Ca2PdAl3 in R-3m
functional: rev-vdW-DF2
average volume per atom: 20.2 Å3/atom

VCu4 in C2/m
functional: r2SCAN meta-GGA
remark: not the ground state
average volume per atom: 12.1 Å3/atom

Pt3Ag in P4/mmm
functional: rev-vdW-DF2
average volume per atom: 15.8 Å3/atom
expt.: Pt3Ag (Pm-3m): volume = 14.83 Å³/atom (diffraction)

InGaAl2N4 in C2/m
functional: AM05
average volume per atom: 9.7 Å3/atom

Nb3Ru6InGa2 in Immm
functional: optPBE-vdW
average volume per atom: 15.4 Å3/atom

1T-TiTe2 in P-3m1
functional: DFT-LDA
average volume per atom: 25.4 Å3/atom
expt.: volume = 26.76 Å³/atom (diffraction)

Ce2O2S in P-3m1
functional: r2SCAN meta-GGA
average volume per atom: 18.7 Å3/atom

perovskite KTaO3
functional: SevenNet-0 (machine-learned potential)
average volume per atom: 13.1 Å3/atom
expt.: volume = 12.69 Å³/atom (298 K, diffraction)

hawleyite (CdS)
functional: Stillinger-Weber (force field)
average volume per atom: 24.8 Å3/atom
expt.: volume = 24.81 Å³/atom (diffraction)

TlAsTe2 in R3m
functional: DFT (PBEsol)
average volume per atom: 29.6 Å3/atom

Ag2HgSnS3Se in Cm, +1% uniaxial strain parallel to [010]
functional: BEEF-vdW
average volume per atom: 27.2 Å3/atom

ZrAl3-type Pd3In, (100)-plane biaxial strain: +2%
functional: optB86b-vdW
average volume per atom: 16.2 Å3/atom

AgGaSe2O8 in C2/m, (001)-plane biaxial strain: -2%
functional: r²SCAN+D3(BJ)-ATM
average volume per atom: 12.7 Å3/atom

BaSrAsI in R3m, -0.8% biaxial strain in the (11-20) plane
functional: DFT-LDA
average volume per atom: 35.6 Å3/atom

CaVNiSb2 in F222
functional: DFT (PBEsol)
average volume per atom: 21.1 Å3/atom

MgCdZn2O4 in Pmm2
functional: rVV10
average volume per atom: 13.3 Å3/atom

AlTe in Fm-3m, -0.75% uniaxial strain along [001]
functional: DFT (PBEsol)
average volume per atom: 24.2 Å3/atom

Pb4Se2STe in Cm, +1% uniaxial strain parallel to [001]
functional: r2SCAN meta-GGA
average volume per atom: 30.1 Å3/atom

Rb2InBr5 in P4/mmm
functional: r2SCAN meta-GGA
average volume per atom: 39.3 Å3/atom

CrAu5 in Cmmm, (001)-plane biaxial strain: -0.75%
functional: DFT (PBEsol)
average volume per atom: 16.5 Å3/atom

Ge2Sn4SiC in Amm2, +1.6% uniaxial strain parallel to [100]
functional: HSE06 hybrid DFT
average volume per atom: 25.1 Å3/atom

In4PBiSb2 in R3m
functional: DFT (PBEsol)
average volume per atom: 33.0 Å3/atom

BaAuCd3 in I4mm
functional: r2SCAN meta-GGA
average volume per atom: 27.1 Å3/atom

GaAlAsSb in Pmm2
functional: DFT-LDA
average volume per atom: 25.5 Å3/atom